Simulation summary

- SrMg2Sb2 (space group P-3m1): HSE06 computed bandgap 1.51 eV
- rhombohedral intermetallic Co₄Ni₃ (space group R3̄m): r2SCAN+rVV10 computed bandgap 0.00 eV
- monoclinic sodium lanthanum tantalum oxide (NaLa₂TaO₆) (space group P2₁/c): HSE06 computed bandgap 5.75 eV
- MgIrO4 (space group P2/c): r²SCAN computed bandgap 0.44 eV
- tetragonal copper indium selenide (CuIn₅Se₈) (space group P4̄2m): HSE06 computed bandgap 1.11 eV [observed: CuIn5Se8 (P-42m): band gap = 1.32 eV (film)]
- orthorhombic barium yttrium telluride (BaY₂Te₄) (space group Pnma): DD-r2SCANH with spin-orbit coupling computed bandgap 1.58 eV
- Gd3ScO6 (space group Cmc21): r2SCAN+rVV10 computed bandgap 4.00 eV
- monoclinic ordered BeGeAs₁.₅P₀.₅ (space group C2): HSE06 computed bandgap 1.33 eV
- orthorhombic potassium vanadium oxide (KVO₃) (space group Pbcm): HSE06 computed bandgap 4.65 eV [observed: band gap = 3.1 eV (powder, 295 K, diffuse reflectance)]
- monoclinic yttrium indium sulfide (YInS₃) (space group P2₁/m): HSE06 computed bandgap 3.08 eV
- tetragonal Ag₂CdSiSe₄ (space group I4̄): G0W0 with spin-orbit coupling computed bandgap 1.83 eV
- half-Heusler NbCoSn: HSE06 computed bandgap 1.44 eV
- Ag2TeF6 (space group P42/mnm): r2SCAN0 computed bandgap 5.01 eV
- orthorhombic lithium strontium antimonide (LiSrSb) (space group Pnma): HSE06 computed bandgap 1.15 eV
- cubic strontium bismuth oxide (Sr₃Bi₅O₁₂) (space group Ia3̄d): r²SCAN computed bandgap 0.00 eV
- tetragonal Ga₄SnSb₂Te (space group I4̄): HSEsol computed bandgap 0.66 eV
- monoclinic ordered Ba₀.₇₅Sr₀.₂₅MgF₄ (space group Cm): DD-r2SCANH with spin-orbit coupling computed bandgap 12.56 eV
- orthorhombic silver magnesium gallium telluride (AgMgGaTe₃) (space group C222₁): HSE06 computed bandgap 1.78 eV
- SrGeO3 (space group Pm-3m): HSE06 computed bandgap 2.01 eV [observed: band gap = 2.8 eV (cubic perovskite)]
- orthorhombic In₃AsP₂ (space group Imm2): HSE06 computed bandgap 1.04 eV
- Zn4TeSe3 (space group I-42m): HSE06 computed bandgap 2.30 eV
- tetragonal intermetallic VPd₆Al (space group P4/mmm): r²SCAN computed bandgap 0.00 eV
- Rb2AgTaS4 (space group Fddd): HSEsol computed bandgap 3.47 eV
- orthorhombic terbium thorium nitride (Tb₃ThN₄) (space group Cmmm): r²SCAN (remark: 4f levels left out) computed bandgap 0.00 eV